formula & symmetry & case & functional & remark & mean atomic volume [Å³ per atom] & experiment \\
\hline
BiSb3Te6 & Pm & - & r²SCAN+D3(BJ) & - & 33 & - \\
EuPdGe3 & I4mm & - & SevenNet-l3i5 (machine-learned potential) & - & 21 & - \\
TiRuCu4 & F-43m, no. 216 & - & WC & - & 12 & - \\
ZnSb2 & I4122, no. 98 & - & TM & - & 26 & - \\
Rh2In2Sn & P-3m1, no. 164 & (0001)-plane biaxial strain: -1.5% & HSE06 & - & 19 & - \\
ordered Sc0.6Ga0.2In0.2N & Imm2, no. 44 & - & vdW-DF3-opt2 & - & 11 & - \\
AuInSb2 & P4/mmm & - & PET-OMat-S (machine-learned potential) & - & 26 & - \\
Na4BaAs2 & R-3m, no. 166 & - & SG4 & - & 27 & - \\
HfCuGe & P-6m2, no. 187 & - & optB88-vdW & - & 16 & - \\
SiO2 & P21/c, no. 14 & (001)-plane biaxial strain: -1.6% & non-SCC DFTB (tight binding) & - & 13 & unstrained SiO2 (P3221): volume = 12.55 Å³/atom (diffraction) \\
LiHfRhSi & F-43m, no. 216 & - & r2SCAN & - & 14 & - \\
ScCuSnS3 & P21/m, no. 11 & - & r2SCAN & - & 20 & - \\
VCr3 & Immm, no. 71 & - & r2SCAN & - & 12 & - \\
Hf2NbRh6Zn3 & Immm & - & SOGGA11 & - & 15 & - \\
ordered Cd0.25Hg0.25Zn0.5S & R3m, no. 160 & [11-20] axis strained uniaxially by -1.5% & LDA & - & 21 & - \\
Ta2SiGe3 & P3m1 & - & r2SCAN & - & 23 & - \\
NiAu2AgIn & P3m1, no. 156 & - & PET-OMat-S (machine-learned potential) & - & 19 & - \\
CoSbTe & P213 & - & SevenNet-0 (machine-learned potential) & - & 21 & - \\
CaGeF6 & R-3, no. 148 & - & vdW-DF2 & - & 15 & - \\
ordered Mg0.5Cd0.5PtIn & P-4m2, no. 115 & (001)-plane biaxial strain: -1% & HSE06 & - & 21 & - \\
YPtPdIn & F-43m, no. 216 & - & LDA & - & 18 & - \\
SrMgZrPt2 & I-4m2, no. 119 & - & optB86b-vdW & - & 23 & - \\
BaAg2SiS4 & I222 & - & HSE06 & doubtful & 23 & - \\
WTaAl2 & Cmmm, no. 65 & - & PBEsol & - & 16 & - \\